Computed values

compound & space group & system & theory & remark & ω_max(Γ) [cm^-1] & lab value \\
\hline
intermetallic MgAuAl & F4̄3m & - & PBE & without LO-TO splitting & 253 & - \\
wurtzite SiC & - & - & rSCAN & without LO-TO splitting & 849 & SiC (3C (zinc blende), F-43m): highest zone-centre phonon = 797.5 cm⁻¹ (292 K, FTIR reflectance) \\
B2 RbCl & - & (110)-plane biaxial strain: +0.5% & PBEsol & without LO-TO splitting & 103 & RbCl (Fm-3m): highest zone-centre phonon = 118 cm⁻¹ (film, far-infrared transmission) \\
PbCl2-type BaCl₂ & - & (100)-plane biaxial strain: +1.5% & PBEsol & without LO-TO splitting & 198 & - \\
lead hafnium niobium oxide (Pb₂HfNbO₆) & P4/mmm & - & MACE-MPA-0 (machine-learned potential) & without LO-TO splitting & 628 & - \\
yttrium lutetium chloride (YLuCl₆) & C2 & uniaxial strain ε = +1% along [100] & PBE+D3(BJ) & without LO-TO splitting & 262 & - \\
CaF2-type CoSi₂ & - & uniaxial strain ε = -1.2% along [111] & CHGNet 0.3.0 (machine-learned potential) & without LO-TO splitting & 233 & - \\
ScGa3C3 & P63/mmc & - & PET-OMat-S (machine-learned potential) & without LO-TO splitting & 658 & - \\
zinc tin oxide (ZnSn₅O₆) & Cm & - & MACE-MPA-0+D3(BJ) (machine-learned potential) & without LO-TO splitting & 528 & - \\
intermetallic RbAu₄Tl₆ & P6̄m2 & - & PET-OMat-S (machine-learned potential) & without LO-TO splitting & 88 & - \\
1T-SnSe2 & P-3m1 & -1.5% biaxial strain in the (0001) plane, other dimensions held & MACE-MPA-0+D3(BJ) (machine-learned potential) & without LO-TO splitting & 219 & - \\
Sc2Ru3Cu3C2 & P-4m2 & - & PET-OMat-S (machine-learned potential) & without LO-TO splitting & 653 & - \\
cubic perovskite TiSrO₃ & - & - & PBEsol & without LO-TO splitting & 536 & highest zone-centre phonon = 546.1 cm⁻¹ (cubic perovskite, single crystal, 300 K, FTIR reflectivity) \\
wurtzite AlP & - & at 1 GPa & r²SCAN+D3(BJ) & without LO-TO splitting & 451 & - \\
Mg₃S₂Te & P3m1 & - & PBE & without LO-TO splitting & 362 & - \\
Sc2Ge2O5 & P-3m1 & - & rVV10 & without LO-TO splitting & 517 & - \\
Sn₂GeSiO₆ & R3 & - & MACE-MPA-0 (machine-learned potential) & without LO-TO splitting & 688 & - \\
MoSeTe & R3m & +6.75% shear strain between [1-100] and [11-20] & vdW-DF2 & without LO-TO splitting & 279 & - \\
palladium nickel germanide (PdNiGe₂) & Pmn2₁ & - & PET-OMat-S (machine-learned potential) & without LO-TO splitting & 253 & - \\
L12 ScGa3 & Pm-3m & - & PBE & without LO-TO splitting & 239 & - \\
HgCoAsBr & P3m1 & - & SevenNet-l3i5 (machine-learned potential) & without LO-TO splitting & 272 & - \\
Co3PdSiGe & Pm & - & SevenNet-0 (machine-learned potential) & without LO-TO splitting & 364 & - \\
ruthenium nickel silicide (RuNiSi₂) & P2₁ & uniaxial strain ε = -2% along [001] & PBEsol & without LO-TO splitting & 444 & - \\
yttrium aluminum silicide (YAl₂Si₂) & P3̄m1 & at 4 GPa & SevenNet-0 (machine-learned potential) & without LO-TO splitting & 366 & - \\
zirconium tungsten silicide (ZrWSi₄) & F222 & - & MACE-MPA-0 (machine-learned potential) & without LO-TO splitting & 375 & - \\
BiSbSeTe₂ & R3m & (0001)-plane biaxial strain: +1.2% & PBE+D3(BJ) & without LO-TO splitting & 166 & - \\
In6AlP3Sb4 & R3m & - & PET-OMat-S (machine-learned potential) & without LO-TO splitting & 307 & - \\
zirconium molybdenum oxide (ZrMoO₅) & Pm & - & PBE & without LO-TO splitting & 840 & - \\
tantalum niobium phosphide (TaNbP₂) & Imm2 & - & PBEsol & without LO-TO splitting & 400 & - \\
gallium aluminum nitride (GaAlN₂) & P6̄m2 & - & r2SCAN & without LO-TO splitting & 685 & - \\
tin magnesium sulfide (SnMgS₂) & P4/mmm & - & rVV10 & without LO-TO splitting & 167 & - \\
CdCl2-type NiCl2 & R-3m & -2% biaxial strain in the (0001) plane & vdW-DF-C09 & without LO-TO splitting & 275 & - \\